First-principles data

[PBEsol] WMoS3Se, 2D sheet, +2% in-plane uniaxial strain perpendicular to the shortest lattice vector, other dimensions fixed: theoretical band gap Eg = 1.60 eV
[r2SCAN] CuSnZn2O4 in Pmm2: density of states N(E) averaged over approximately EF ± 0.2 eV = 0.177 states/eV per atom, degree of spin polarisation around EF = -98.07 %, maximum local spin moment = 0.648 Bohr magnetons
[PBEsol] Sb3Se4 in P63/m (remark: without LO-TO splitting): ω_max(Γ) = 194 cm-1
[r2SCAN] HfTiZr4In4 in P4/m: crystallographic density Dx = 7.723 g cm⁻³, mean nearest-neighbour (NN) spacing = 2.864 Å, lattice constant a = 7.581 Å, mean In-site bond distance (CN = 9) = 2.964 Å
[PBEsol] PuF3 (plutonium(III) fluoride) in P63/mmc: V/N = 12.8 Å³ per atom
[PBEsol] VFeRhPt in Pmmm (remark: doubtful): theoretical band gap Eg = 0.00 eV
[PET-MAD-S 1.6 (machine-learned potential)] Ti2GaAl3 in R-3m: wavenumber of the lowest-lying optical phonon at the Brillouin zone centre (negative if imaginary) = 85.10 cm-1
[PBEsol] Ti2MnPt2CuMg2 in P-4m2: crystallographic density Dx = 9.413 g cm⁻³, mean nearest-neighbour (NN) spacing = 2.619 Å, lattice constant a = 4.307 Å, unit-cell parameter c = 6.211 Å, mean Mg-site bond distance (CN = 8) = 2.655 Å
[HSE06] TaNO in C2/m, +1.6% biaxial strain parallel to (100), zero out-of-plane strain: theoretical smallest direct gap = 3.484 eV, energy relative to the unstrained structure = 11.38 meV/atom, mean in-plane stress σ∥ (positive = tensile) = 8.575 GPa; vs observed: unstrained TaNO (C2/m): smallest direct gap 2.59 eV (powder, optical)
[HSE03] Ag3CoCu6Al2 in Cm, lattice fixed to that of Ru3CoCu6Al2: density of states N(E) averaged over approximately EF ± 0.4 eV = 0.257 states/eV per atom, degree of spin polarisation around EF = -5.50 %, maximum local spin moment = 1.988 Bohr magnetons
[HSE06] Pt2Zn4GaSi in P-6m2: density of states N(E) averaged over approximately EF ± 0.2 eV = 0.121 states/eV per atom
[SCAN] LaY4LuO9 in Cm (remark: doubtful): directional harmonic mean hole mass ⟨1/mh*⟩⁻¹ = 3.574 m0
[PBEsol] Nb4Ru4CN3 in Amm2: density of states N(E) averaged over approximately EF ± 0.4 eV = 0.668 states/eV per atom, ΔE vs. I4mm order = -3.369 meV/atom
[TASK] MgPd3 in P63/mmc: density of states N(E) averaged over approximately EF ± 0.2 eV = 0.893 states/eV per atom
[HSE06] HgCr2O4 (mercury chromite) in I41/amd, ε_biax = -2% in the (100) plane: V/N = 11.4 Å³ per atom; vs observed: unstrained HgCr2O4 (Fd-3m): volume 11.53 Å³/atom (293 K, diffraction)
[mBJ] InF3 in R-3c: theoretical band gap Eg = 7.85 eV; vs observed: band gap 8.2 eV